C4H9N5 (C2/c): theory against experiment

Volume: calculated: PET-MAD-S 1.6+D3(BJ) (machine-learned potential) 8.563 Å³/atom; rVV10 8.507 Å³/atom; optB88-vdW 8.397 Å³/atom; r²SCAN+D3(BJ) 8.439 Å³/atom; HSE06+D3 8.534 Å³/atom | measured: 8.69 Å³/atom (150 K, diffraction)